First-principles data

Formula  Space group  Method  E$_{form}$ [eV/atom]  observed
CaCl2  Fm-3m  PET-OMAD-S (machine-learned potential)  -2.42  CaCl2 (Pnnm): formation enthalpy = -795.1 kJ/mol, or -2.747 eV/atom (298 K, Kubaschewski thermochemical tables)